First-principles data

According to HSE06 hybrid DFT, Sb substituting for Bi in LuBiO3 (R3c) (25% Sb) has a calculated maximum gap around the Fermi energy of 4.374 eV and a calculated energy separation between the highest filled and lowest empty states of 4.374 eV.
At the HSE06 hybrid DFT level, In substituting for Ge in SnGe2SiO8 (P2/m) (1 in 8) shows a calculated maximum gap around the Fermi energy of 3.683 eV and a calculated energy separation between the highest filled and lowest empty states of 0.000 eV.
At the DSH level, a neutral O vacancy (site 2 of 4) in monoclinic Mg3Zn4O7 (C2, no. 5) (28-site supercell) shows a calculated maximum gap around the Fermi energy of 4.204 eV and a calculated energy separation between the highest filled and lowest empty states of 4.204 eV.
According to HSE06 hybrid DFT, monoclinic KAgCdS2 (P2/c, no. 13) has a calculated maximum gap around the Fermi energy of 2.929 eV and a calculated energy separation between the highest filled and lowest empty states of 2.929 eV. Experimentally, KAgCdS2 (alloy, P-3m1) has a band gap of 1.92 eV (diffuse reflectance).
According to HSE06@PBE, monoclinic rubidium molybdate has a calculated maximum gap around the Fermi energy of 6.223 eV and a calculated energy separation between the highest filled and lowest empty states of 6.223 eV.
At the HSE06 hybrid DFT level, a neutral O vacancy (site 1 of 3) in a sheet of PdN2O6 (36-site supercell) shows a calculated maximum gap around the Fermi energy of 3.677 eV and a calculated energy separation between the highest filled and lowest empty states of 3.677 eV.
At the DFT (PBEsol) level, As substituting for S (site 4 of 6) in CdS (Cm) (1 in 24) (remark: doubtful: the moment doesn't fit the electron count, so bands are partly filled on this k-mesh) shows a calculated maximum gap around the Fermi energy of 0.530 eV and a calculated energy separation between the highest filled and lowest empty states of 0.000 eV. Experiment gives undoped CdS (phase not stated) a band gap of 2.4 eV (bulk crystal).
At the r2SCAN+D3(BJ) level, a neutral O vacancy (site 4 of 5) in triclinic H2InPO5 (P-1, no. 2) (36-site supercell) shows a calculated maximum gap around the Fermi energy of 4.422 eV and a calculated energy separation between the highest filled and lowest empty states of 4.422 eV.
According to r2SCANh, monoclinic Cd3Hg3SeTe5 (Cm, no. 8) has a calculated maximum gap around the Fermi energy of 0.436 eV and a calculated energy separation between the highest filled and lowest empty states of 0.436 eV.
At the DD-r2SCANH level, trigonal Mg4Sn3Ge3O16 (P3m1, no. 156) shows a calculated maximum gap around the Fermi energy of 5.697 eV and a calculated energy separation between the highest filled and lowest empty states of 5.697 eV.
At the M11 level, monoclinic Ba2CaB2S6 (C2/m, no. 12) shows a calculated maximum gap around the Fermi energy of 7.677 eV and a calculated energy separation between the highest filled and lowest empty states of 7.677 eV.
According to DFT-LDA, Y-site Ba in tetragonal YAgSe2 (P-421m, no. 113) (25% Ba substitution) has a calculated maximum gap around the Fermi energy of 0.988 eV and a calculated energy separation between the highest filled and lowest empty states of 0.000 eV.